Simulation summary

Q: What does r2SCAN+D4 give for Zn6S4SeTe in #156?
A: The mean electron mass is 0.17 electron masses.

Q: What does DFT-LDA give for the lithium indium telluride LiInTe2 in #164 (remark: without LO-TO splitting)?
A: The top optical phonon is 258 cm⁻¹.

Q: What does HSE06 hybrid DFT give for CdZnSeTe in Pmm2 (+3% biaxial strain in the (001) plane, other dimensions held)?
A: The calculated smallest direct gap is 1.320 eV.

Task: estimate the r2SCAN+D3(BJ) result for RbAgH2I4 in I222.
Answer: hole mass (harmonic mean over directions) 1.004 m_e

Task: estimate the GGA-PBEsol result for HfTaSi in Ima2.
Answer: bulk modulus 185 GPa

Task: estimate the PET-OMat-S (machine-learned potential) result for ordered ZnS0.5Te0.5 in #160 (+1.8% [0001]/[1-100] shear strain).
Answer: energy relative to the unstrained cell 0.522 meV/atom and shear stress 0.390 GPa

Task: estimate the r2SCAN meta-GGA result for scheelite ZrGeO4 ((100) plane strained biaxially by +1.6%).
Answer: volume 10.7 Å³ per atom
Experimentally, unstrained ZrGeO4 (I41/a) has a volume of 10.41 Å³/atom (diffraction).

Task: estimate the DFT-LDA result for the magnesium calcium oxide MgCaO2 in #166 ((0001) plane strained biaxially by -2.4%).
Answer: lowest optical phonon at the zone centre (negative if imaginary) 230.6 cm⁻¹, mean electronic relative permittivity 3.674, long-wavelength refractive index (mean over directions) 1.917 and birefringence (extraordinary less ordinary index) 0.015